La3Sc2Ga3O12 (space group Ia-3d)
functional: r2SCAN
gap slope with pressure: 24.2 meV/GPa
theoretical gap slope with log volume: -3.69 eV
theoretical least direct gap slope with log volume: -3.69 eV
hydrostatic bulk modulus: 152 GPa

Cu₂O(AsO₄) (space group Pc)
functional: r2SCAN
gap slope with pressure: 35.1 meV/GPa
theoretical gap slope with log volume: -2.41 eV
log moment slope with log volume: -0.97
hydrostatic bulk modulus: 68.5 GPa

Ag₃MgF₆ (space group P2₁/c)
functional: r2SCAN
gap slope with pressure: 14.2 meV/GPa
theoretical gap slope with log volume: -1.02 eV
theoretical least direct gap slope with log volume: -0.80 eV
log moment slope with log volume: 0.10
hydrostatic bulk modulus: 71.7 GPa

CaZn₂P₂ (space group P3̄m1)
functional: r2SCAN
gap slope with pressure: -13.7 meV/GPa
theoretical gap slope with log volume: 1.01 eV
theoretical least direct gap slope with log volume: -2.32 eV
hydrostatic bulk modulus: 74.1 GPa

Ba₂Sr₂As₂O (space group I4/mmm)
functional: r2SCAN+rVV10
gap slope with pressure: -42.0 meV/GPa
theoretical gap slope with log volume: 2.05 eV
theoretical least direct gap slope with log volume: 2.05 eV
hydrostatic bulk modulus: 48.9 GPa

SrV(AsO4)2 (space group C2/m)
functional: r2SCAN+U
gap slope with pressure: -9.3 meV/GPa
theoretical gap slope with log volume: 0.53 eV
theoretical least direct gap slope with log volume: 0.23 eV
log moment slope with log volume: 0.19
hydrostatic bulk modulus: 56.6 GPa

C₈H₁₈N₃S₃V (space group P2₁)
functional: r2SCAN+rVV10
gap slope with pressure: -72.6 meV/GPa
theoretical gap slope with log volume: 0.92 eV
theoretical least direct gap slope with log volume: 0.90 eV
hydrostatic bulk modulus: 12.6 GPa

Sr₂InSbS₅ (space group Cmc2₁)
functional: r2SCAN+rVV10
gap slope with pressure: -5.5 meV/GPa
theoretical gap slope with log volume: 0.28 eV
theoretical least direct gap slope with log volume: -0.27 eV
hydrostatic bulk modulus: 50.3 GPa

YFe(AsO₄)₂ (space group I4̄m2)
functional: r2SCAN+U
gap slope with pressure: 31.3 meV/GPa
theoretical gap slope with log volume: -4.34 eV
theoretical least direct gap slope with log volume: -4.09 eV
log moment slope with log volume: 0.03
hydrostatic bulk modulus: 139 GPa

Sr₂(NO₃)(OH)₃ (space group P6̄2m)
functional: r2SCAN
gap slope with pressure: -37.4 meV/GPa
theoretical gap slope with log volume: 2.28 eV
theoretical least direct gap slope with log volume: 3.26 eV
hydrostatic bulk modulus: 60.8 GPa

AgCrHfS₄ (space group Imma)
functional: r2SCAN
gap slope with pressure: -32.4 meV/GPa
theoretical gap slope with log volume: 2.63 eV
theoretical least direct gap slope with log volume: 2.63 eV
log moment slope with log volume: 0.43
hydrostatic bulk modulus: 81.0 GPa

CdIn4P4Se (space group R3m)
functional: r2SCAN+rVV10
gap slope with pressure: 74.9 meV/GPa
theoretical gap slope with log volume: -5.03 eV
theoretical least direct gap slope with log volume: -5.03 eV
hydrostatic bulk modulus: 67.1 GPa

AgCu₃In₄Te₈ (space group P1)
functional: r2SCAN+rVV10
gap slope with pressure: 63.7 meV/GPa
theoretical gap slope with log volume: -3.20 eV
hydrostatic bulk modulus: 50.2 GPa

Mg₃SnSe₄ (space group I4̄2m)
functional: r2SCAN+rVV10
gap slope with pressure: -71.5 meV/GPa
theoretical gap slope with log volume: 3.28 eV
theoretical least direct gap slope with log volume: 1.47 eV
hydrostatic bulk modulus: 45.8 GPa

cubic inverse perovskite Sr₃GeO
functional: r2SCAN+rVV10
gap slope with pressure: -29.1 meV/GPa
theoretical gap slope with log volume: 1.54 eV
theoretical least direct gap slope with log volume: 1.54 eV
hydrostatic bulk modulus: 52.9 GPa

K₄P₂₁I (space group Cmcm)
functional: r2SCAN+rVV10
gap slope with pressure: -154 meV/GPa
theoretical gap slope with log volume: 2.83 eV
theoretical least direct gap slope with log volume: 2.23 eV
hydrostatic bulk modulus: 18.4 GPa

Bi₆Ti₃WO₁₈ (space group P1)
functional: r2SCAN
gap slope with pressure: -79.9 meV/GPa
theoretical gap slope with log volume: 5.75 eV
theoretical least direct gap slope with log volume: 4.58 eV
hydrostatic bulk modulus: 72.0 GPa

Li(H₂SeO₃)(HSeO₃) (space group Pc)
functional: r2SCAN
gap slope with pressure: 13.4 meV/GPa
theoretical gap slope with log volume: -0.39 eV
theoretical least direct gap slope with log volume: -0.56 eV
hydrostatic bulk modulus: 28.9 GPa

Ag₂GeTe₂Se (space group Cmc2₁)
functional: r2SCAN+rVV10
gap slope with pressure: 33.0 meV/GPa
theoretical gap slope with log volume: -1.59 eV
theoretical least direct gap slope with log volume: -1.62 eV
hydrostatic bulk modulus: 48.1 GPa

MgWO₄ (space group Pbcn)
functional: r2SCAN
gap slope with pressure: -18.9 meV/GPa
theoretical gap slope with log volume: 2.35 eV
theoretical least direct gap slope with log volume: 2.73 eV
hydrostatic bulk modulus: 124 GPa
measured: MgWO4 (P2/c): bulk modulus 144 GPa (single crystal, high-pressure single-crystal diffraction of Macavei and Schulz); MgWO4 (wolframite, P2/c): pressure slope of the gap 13 meV/GPa (single crystal, direct gap, approximate slope, up to 10 GPa, optical absorption)

FeGa₂F₉ (space group P3̄m1)
functional: r2SCAN+U
gap slope with pressure: 3.0 meV/GPa
theoretical gap slope with log volume: -0.37 eV
theoretical least direct gap slope with log volume: -0.40 eV
log moment slope with log volume: 0.01
hydrostatic bulk modulus: 123 GPa

Ba2ZnSe2F2 (space group P-4m2)
functional: r2SCAN
gap slope with pressure: 39.8 meV/GPa
theoretical gap slope with log volume: -2.07 eV
theoretical least direct gap slope with log volume: -2.07 eV
hydrostatic bulk modulus: 52.0 GPa

CaIn2P2 (space group R-3m)
functional: r2SCAN+rVV10
gap slope with pressure: 43.5 meV/GPa
theoretical gap slope with log volume: -2.70 eV
theoretical least direct gap slope with log volume: -6.02 eV
hydrostatic bulk modulus: 62.1 GPa

C₃₂H₂₄Br₄N₈O₁₀Zn (space group P1̄)
functional: r2SCAN+rVV10
gap slope with pressure: -46.0 meV/GPa
theoretical gap slope with log volume: 0.78 eV
theoretical least direct gap slope with log volume: 0.62 eV
hydrostatic bulk modulus: 16.9 GPa

BaPtGeO6 (space group P312)
functional: r2SCAN
gap slope with pressure: 18.6 meV/GPa
theoretical gap slope with log volume: -1.77 eV
theoretical least direct gap slope with log volume: -1.77 eV
log moment slope with log volume: 0.22
hydrostatic bulk modulus: 95.2 GPa

Ba4BiSbO (space group Cmcm)
functional: r2SCAN+rVV10
gap slope with pressure: -44.2 meV/GPa
theoretical gap slope with log volume: 1.61 eV
theoretical least direct gap slope with log volume: 1.61 eV
hydrostatic bulk modulus: 36.5 GPa

FrAuH₃ (space group I4/mmm)
functional: r2SCAN
gap slope with pressure: -179 meV/GPa
theoretical gap slope with log volume: 2.42 eV
theoretical least direct gap slope with log volume: 2.20 eV
hydrostatic bulk modulus: 13.5 GPa

Ti₁₅VO₂₄ (space group P1)
functional: r2SCAN+U
gap slope with pressure: -15.0 meV/GPa
theoretical gap slope with log volume: 2.90 eV
log moment slope with log volume: 0.68
hydrostatic bulk modulus: 194 GPa

ZnInCrSe4 (space group Imma)
functional: r2SCAN
gap slope with pressure: 4.6 meV/GPa
theoretical gap slope with log volume: -0.32 eV
theoretical least direct gap slope with log volume: -1.39 eV
log moment slope with log volume: 0.47
hydrostatic bulk modulus: 69.5 GPa

Ca₅Ga₆O₁₄ (space group Cmc2₁)
functional: r2SCAN
gap slope with pressure: 32.9 meV/GPa
theoretical gap slope with log volume: -3.49 eV
theoretical least direct gap slope with log volume: -3.49 eV
hydrostatic bulk modulus: 106 GPa

Ca9Sn3O2 (space group P-3m1)
functional: r2SCAN
gap slope with pressure: -7.4 meV/GPa
theoretical gap slope with log volume: 0.36 eV
theoretical least direct gap slope with log volume: 1.51 eV
hydrostatic bulk modulus: 48.7 GPa

ordered Hg₀.₅Cd₀.₅S (space group Pna2₁)
functional: r2SCAN+rVV10
gap slope with pressure: 29.2 meV/GPa
theoretical gap slope with log volume: -1.82 eV
theoretical least direct gap slope with log volume: -1.82 eV
hydrostatic bulk modulus: 62.2 GPa